Formula & Symmetry & System & experimental value & Functional & Volume [Å³/atom] \\
\hline
monosilane & I$\bar{4}$3m & (111)-plane biaxial strain: -0.8% & - & MACE-MPA-0+D3(BJ) (machine-learned potential) & 12.2 \\
Ti$_2$CuAl & Pmmm & 8 GPa & - & PET-MAD-S 1.6 (machine-learned potential) & 14.0 \\
TaNb$_2$Mo$_{13}$ & P4/mmm & - & - & r²SCAN+SOC & 16.0 \\
IrPt4 & Immm & - & - & DFT-PBEsol & 14.8 \\
TaW$_7$ & C2/m & - & - & EAM (force field) & 16.1 \\
Cu4SnO5 & I4/m & - & - & SOGGA & 10.5 \\
SbAs$_7$O$_{12}$ & P1 & - & - & r²SCAN+D3(BJ) & 15.4 \\
SnPt$_2$SSe$_5$ & P3m1 & (0001)-plane biaxial strain: -2.4% & - & r²SCAN+D3(BJ) & 22.1 \\
sulfurous dichloride & P2$_1$/c & - & - & r²SCAN+D3(BJ) & 23.0 \\
Mg3Hg3Se5Te & P3m1 & - & - & DFT-r2SCAN & 28.9 \\
C$_2$H$_{18}$CdN$_2$O$_{12}$S$_2$ & P$\bar{1}$ & (001)-plane biaxial strain: +0.8% & unstrained C2H18CdN2O12S2 (P-1): volume 9.09 Å³/atom (293 K, diffraction) & rVV10 & 9.2 \\
Mn$_2$Fe$_5$Pd$_3$ & P2/m & - & - & SevenNet-l3i5 (machine-learned potential) & 12.7 \\